First-principles data

| Crystal | Space group | System | Method | Result | experiment |
|---|---|---|---|---|---|
| tetragonal Cu1 F4 Li2 | P4_122 | - | r2SCAN+U | maximum local spin magnetic moment μ_spin within a sphere 0.80 Bohr magnetons; energy of the most stable non-altermagnetic spin configuration with respect to the most stable altermagnetic one -1.1 meV per magnetic atom | - |
| orthorhombic Bi4 Sc3 Zr1 | Cmmm | - | r2SCAN+rVV10 | Sc 3d contribution to N(E_F) in states per eV per Sc atom 0.42; Zr 4d contribution to N(E_F) in states per eV per Zr atom 1.07; Bi 6s contribution to N(E_F) in states per eV per Bi atom 0.004; Bi 6p contribution to N(E_F) in states per eV per Bi atom 0.096 | - |
| tetragonal Bi1 Ti1 Zr2 | P4/mmm | - | r2SCAN meta-GGA | Ti spin moment magnitude (with SOC) 1.56 Bohr magnetons | - |
| monoclinic C10H8Br4CdN2 | P2_1/c | - | r2SCAN+rVV10 shifted to the HSE06 gap | direct absorption edge (α = 1 μm⁻¹) 4.67 eV; theoretical absorption onset relative to the band gap 0.40 eV; direct absorption edge (α = 10 μm⁻¹) 4.86 eV; direct-transition absorption coefficient α(589 nm) 0.00 per μm; ideal PCE at 0.5 μm absorber thickness (direct transitions only) 0.0 % | - |
| hexagonal Cs1 Nd1 S2 | P6_3/mmc | - | r2SCAN+rVV10 | conduction-band density-of-states effective mass 1.2 m_0; electron effective density of states (Nc) at 300 K 3.5e+19 per cm³; ΔE to next CB 0.26 eV; effective hole mass 1.5 m_0; effective hole mass for density of states calculations 4.1 m_0; valence band effective density of states N_v at 300 K 2.1e+20 per cm³ | - |
| SrCaLa2Te4 | P2/m | - | r2SCAN+rVV10 | nearest-neighbour bond length d(Ca–Te) 3.19 Å; nearest-neighbour bond length d(La–Te) 3.23 Å; nearest-neighbour bond length d(Sr–Te) 3.25 Å | - |
| monoclinic K1 Se4 Si1 Y1 | P2_1 | - | r2SCAN+rVV10 | formation enthalpy -1.43 eV per atom | - |
| MnZr2Se4 | C2/m | - | r2SCAN meta-GGA | mean atomic volume 22.3 Å³ per atom | - |
| monoclinic Pa1 Rb2 Sr1 Te4 | P2/m | - | HSE06 hybrid DFT | theoretical minimum direct band gap 2.08 eV | - |
| monoclinic Ni4 Sr5 Zn1 | C2/m | - | r2SCAN meta-GGA | zinc electric field gradient (V_zz) 6.89 ×10²¹ V/m²; asymmetry parameter of the electric field gradient at Zn 0.60; magnitude of the Zn quadrupole coupling constant 20.3 MHz; highest Zn NQR frequency 5.75 MHz | - |
| triclinic scandium(III) sulfide | P-1 | - | HSE06 hybrid DFT | theoretical minimum direct band gap 2.85 eV; theoretical E_gap with SO coupling 2.19 eV | Sc2S3 (Fddd): band gap 2.8 eV |
| rhombohedral Fe8 Y3 Zr1 | R3m | - | r2SCAN + SOC | magnetocrystalline anisotropy energy per unit volume 0.038 MJ/m³; magnetic anisotropy ΔE 0.0057 meV per magnetic atom; magnetocrystalline anisotropy field μ₀H_A 0.11 T; dimensionless magnetic hardness (κ) 0.26; upper limit of the energy product 65 kJ/m³; spin magnetization 0.85 T | - |
| orthorhombic Te1 Y7 | Cmcm | - | r2SCAN meta-GGA | bulk modulus 46 GPa | - |
| monoclinic Cr1 Na4 O6 Sb1 | C2 | - | r2SCAN+U | C46 6.0 GPa | - |
| Co2TaGa | Fm-3m | - | r2SCAN meta-GGA | mean atomic volume 12.9 Å³ per atom | volume 12.99 Å³/atom (diffraction) |
| Y2TeSeS | C2/m | - | r2SCAN+rVV10 | energy above hull (E_hull) 108 meV atom⁻¹; energy of cohesion 5.39 eV per atom; mass density 4.80 g cm⁻³; heat of formation with spin-orbit effects included -1.993 eV per atom | - |
| orthorhombic ordered Mg0.5Zn0.5Se | Pnma | - | HSE06 hybrid DFT | theoretical E_gap 3.13 eV | - |
| rhombohedral ordered Cd0.5Zn0.5S | R3m | - | r2SCAN meta-GGA | formation enthalpy -0.86 eV per atom | - |
| TlS3Cl | P-1 | - | r2SCAN + SOC | r²SCAN energy gap with spin-orbit interaction 2.16 eV | - |
| RhCu2Zn3 | Cmmm | - | r2SCAN meta-GGA | nearest-neighbour bond length d(Cu–Zn) 2.53 Å; nearest-neighbour bond length d(Rh–Zn) 2.54 Å | - |
| monoclinic Br6 Li1 Rb2 V1 | C2/m | - | r2SCAN+U+rVV10 | magnitude of the Li quadrupole coupling constant 0.024 MHz; highest Li NQR frequency 0.012 MHz; vanadium electric field gradient (V_zz) 7.10 ×10²¹ V/m²; asymmetry parameter of the electric field gradient at V 0.42; magnitude of the V quadrupole coupling constant 8.93 MHz; highest V NQR frequency 1.88 MHz | - |
| rhombohedral Hf3 In1 Rh4 | R-3m | - | r2SCAN meta-GGA | nearest-neighbour bond length d(Hf–Rh) 2.63 Å; nearest-neighbour bond length d(Rh–In) 2.88 Å | - |
| cubic Ga1 S8 V4 | F-43m | - | r2SCAN meta-GGA | unscreened Drude plasma frequency ħω_p 1.00 eV; lowest-energy plasmon 21.64 eV; solar absorptance at zero transmittance 65 %; visible light transmission (VLT) through a 10 nm film 44 %; average interband contribution to Im(ε) in the 800–2500 nm range 4.3 | - |
| tetragonal As3 La4 N2 Sr2 | I4/mmm | - | r2SCAN+rVV10 | bulk modulus 66 GPa | - |
| C9H7FO2S | P-1 | - | r2SCAN+rVV10 shifted to the HSE06 gap | direct absorption edge (α = 1 μm⁻¹) 5.20 eV; theoretical absorption onset relative to the band gap 0.09 eV; direct absorption edge (α = 10 μm⁻¹) 5.23 eV; direct-transition absorption coefficient α(589 nm) 0.00 per μm; ideal PCE at 0.5 μm absorber thickness (direct transitions only) 0.0 % | - |
| tetragonal In1 Mg4 Rh5 | P4/mmm | - | r2SCAN meta-GGA | unscreened Drude plasma frequency ħω_p 6.03 eV; minimum unscreened plasma energy over polarizations 5.08 eV; lowest-energy plasmon 15.31 eV; negative of the ratio of the real to the imaginary part of the permittivity at 633 nm 0.40; solar absorptance at zero transmittance 35 %; visible light transmission (VLT) through a 10 nm film 33 % | - |
| triclinic C13H16N4O4S | P-1 | - | r2SCAN+rVV10 | electron effective mass at 4° from the a axis 10 m_0 | - |
| monoclinic Hf1 Mg2 N4 Sn1 | P2/m | Sn-119 Mossbauer data | r2SCAN meta-GGA | Sn IS vs. CaSnO3 or SnO2 0.54 mm/s; quadrupole splitting (QS) at the Sn site -0.29 mm/s; tin electric field gradient (V_zz) 3.33 ×10²¹ V/m²; asymmetry parameter of the electric field gradient at Sn 0.46 | - |
| tetragonal Cu1 Ga2 Ti1 | P4/mmm | - | r2SCAN meta-GGA | formation enthalpy -0.40 eV per atom | - |
| orthorhombic Cs2 Mn3 Se4 | Ibam | - | r2SCAN+rVV10 shifted to the HSE06 gap | a-axis refractive index at 589 nm 2.32; refractive index n_b at 589 nm 2.31; refractive index n in the crystallographic c direction at λ = 589 nm 2.22 | - |
| tetragonal In8 Mg2 Pt1 | P4/mmm | - | r2SCAN meta-GGA | Pt 5d contribution to N(E_F) in states per eV per Pt atom 0.20; In 5s contribution to N(E_F) in states per eV per In atom 0.12; In 5p contribution to N(E_F) in states per eV per In atom 0.30 | - |
| monoclinic Al3 Ga1 Ge2 W3 | C2 | - | r2SCAN meta-GGA | C11 357 GPa; C12 87.2 GPa; C13 93.9 GPa; C22 351 GPa; C23 83.9 GPa; C33 439 GPa | - |